Calculated properties

Q: What does PBEsol+D3(BJ) give for In4N2PAs in P3m1?
A: The mean density of states in a window of roughly ±0.2 eV centred on E_F is 0.102 states/eV per atom.

Task: estimate the GW (G0W0 from HSE06) result for ordered Mg0.75Zn0.25O in Cmmm (+1% biaxial strain in the (001) plane).
Answer: calculated E_g (direct) 6.446 eV

Task: estimate the BEEF-vdW result for Au2CdHfSe2Te2 in Fmm2 (remark: without LO-TO splitting).
Answer: maximum zone-center phonon frequency (no LO-TO splitting) 210 1/cm

As measured, TiNi2In (Fm-3m) has a = 6.099 Å (Cu2MnAl type).
Task: estimate the DFT (r2SCAN) result for L21 TiNi2In.
Answer: calculated density 8.332 g/cc, average distance from each atom to its closest neighbor 2.627 Å, cell length a 6.067 Å and mean distance between the indium site and the 8 closest atoms 2.627 Å

Task: estimate the hybrid DFT (HSE06) result for Nb3Mo in Cmcm (remark: doubtful: it includes the strain energy of another functional's geometry).
Answer: E_form -0.05 eV per atom

Task: estimate the hybrid DFT (HSE06) result for Ba2OsH6 in Fm-3m.
Answer: E_form -0.64 eV per atom

Task: estimate the PET-MAD-S 1.6 (machine-learned potential) result for Ti3Zn6SiGe2 in C2/m.
Answer: bulk elastic modulus 107 GPa

Q: What does PET-MAD-S 1.6+D3(BJ) (machine-learned potential) give for InGaAlAs3 in P3m1 (+3% uniaxial strain along [0001])?
A: The E_strained − E_unstrained is 7.723 meV/atom and the uniaxial normal stress (compression negative) is 3.435 GPa.

Q: What does PET-OMat-S (machine-learned potential) give for In4GaAsSb4 in Imm2 (+2.4% biaxial strain in the (001) plane)?
A: The E_strained − E_unstrained is 6.430 meV/atom and the average in-plane stress (tensile positive) is 1.258 GPa.

Q: What does DFT (r2SCAN) give for α-zirconium (+3% shear strain between [11-20] and [0001])?
A: The mean density of states in a window of roughly ±0.2 eV centred on E_F is 0.899 states/eV per atom, the average electron speed at the Fermi level is 3.419 10⁵ m/s, the isotropically averaged Drude plasma energy is 4.013 eV, the directionally averaged resistivity–mean free path product is 14.29 10⁻¹⁶ Ω m², the E_strained − E_unstrained is 1.925 meV/atom and the shear stress is 0.909 GPa.

Q: What does mBEEF give for Al4Si in I4/m?
A: The E_form is 0.13 eV per atom.

Q: What does r²SCAN+D3(BJ) give for GeSSe in P3m1 (remark: without LO-TO splitting)?
A: The maximum zone-center phonon frequency (no LO-TO splitting) is 389 1/cm.

Task: estimate the DFT (PBEsol) result for HfV2B6 in P6/mmm.
Answer: minimum optical phonon frequency ω_min at the Γ point (imaginary modes negative) 242.1 1/cm, phonon-induced electrical resistivity parallel to the basal plane at 300 K 10.46 micro-ohm cm, c-axis ρ_e-ph at 300 K 8.788 micro-ohm cm, electron-phonon coupling strength λ 0.278 and conduction-electron mean free path at 300 K 10.59 nm

Measurements on unstrained AlAs (F-43m) find a volume of 22.67 Å³/atom (diffraction).
Task: estimate the DFT (PBEsol) result for zinc-blende aluminium arsenide (+1% biaxial strain in the (111) plane).
Answer: mean atomic volume 23.2 Å³ per atom

Q: What does hybrid DFT (HSE06) give for BeHgS2 in Pmn21?
A: The calculated E_g (direct) is 2.080 eV and the directionally averaged hole effective mass (harmonic mean) is 0.905 m_e.

Task: estimate the hybrid DFT (HSE06) result for CsNaZnS2 in I-4m2.
Answer: calculated energy band gap 3.04 eV

Q: What does DFT (PBEsol) give for TaNbAs4 in Cm (+3% uniaxial strain along [001], other dimensions held)?
A: The minimum optical phonon frequency ω_min at the Γ point (imaginary modes negative) is 120.8 1/cm.

Task: estimate the PET-OMat-S (machine-learned potential) result for CrCo2 in Immm.
Answer: bulk elastic modulus 197 GPa

Task: estimate the DFT (PBEsol) result for VW3N4 in Amm2.
Answer: E_form -0.61 eV per atom

Task: estimate the r²SCAN+rVV10 result for HfTi4S4Se6 in P3m1 (-2.4% uniaxial strain along [1-100]).
Answer: mean density of states in a window of roughly ±0.4 eV centred on E_F 0.279 states/eV per atom

Q: What does SevenNet-l3i5 (machine-learned potential) give for Bi2CrAlO6 in R3 (remark: without LO-TO splitting)?
A: The maximum zone-center phonon frequency (no LO-TO splitting) is 666 1/cm.

Q: What does hybrid DFT (HSE06) give for RbCsZn2P2 in P-3m1?
A: The minimum optical phonon frequency ω_min at the Γ point (imaginary modes negative) is 46.55 1/cm.

Task: estimate the WC result for Cd2La2CuAgP4 in Cm (on the lattice of Mg2La2CuAgP4).
Answer: calculated E_g (direct) 0.317 eV

Task: estimate the PBE0 result for ordered Sn0.25Si0.25Ge0.5 in P-4m2 (-2.25% biaxial strain in the (001) plane, other dimensions held).
Answer: calculated E_g (direct) 1.524 eV

Task: estimate the BLYP result for SrCaIr4Ge4 in Cmmm.
Answer: mean density of states in a window of roughly ±0.4 eV centred on E_F 0.321 states/eV per atom and formation energy referenced to the I4/mmm phases of SrIr2Ge2 and CaIr2Ge2 5.200 meV/atom

Task: estimate the DFT (PBEsol) result for BaTiP2S8 in P-3 (+3% biaxial strain in the (0001) plane).
Answer: minimum optical phonon frequency ω_min at the Γ point (imaginary modes negative) 47.84 1/cm

Q: What does MACE-MPA-0 (machine-learned potential) give for MgLaPd2 in R-3m?
A: The VRH shear modulus G is 27.12 GPa, the isotropic Young's modulus in the Voigt–Reuss–Hill (VRH) scheme is 71.96 GPa, the C11 is 107.1 GPa, the C12 is 46.76 GPa, the C13 is 54.73 GPa and the C33 is 95.88 GPa.

Task: estimate the HSE12s result for HfSnPtSe6 in R3 (at 1.5 GPa).
Answer: calculated E_g (direct) 1.719 eV

Task: estimate the PET-OMat-S (machine-learned potential) result for InAlPAs in R3m.
Answer: mean atomic volume 24.9 Å³ per atom

Task: estimate the DFT (PBEsol) result for Ta2NbAsP2 in Amm2.
Answer: minimum optical phonon frequency ω_min at the Γ point (imaginary modes negative) 133.4 1/cm

Task: estimate the DFT (r2SCAN) result for TiMo5Ir2 in P-4m2.
Answer: mean atomic volume 15.3 Å³ per atom

Task: estimate the MACE-MPA-0 (machine-learned potential) result for NbVMo2 in P4/mmm.
Answer: VRH shear modulus G 63.49 GPa, isotropic Young's modulus in the Voigt–Reuss–Hill (VRH) scheme 175.1 GPa, C11 330.2 GPa, C12 260.7 GPa, C13 145.1 GPa and C33 415.6 GPa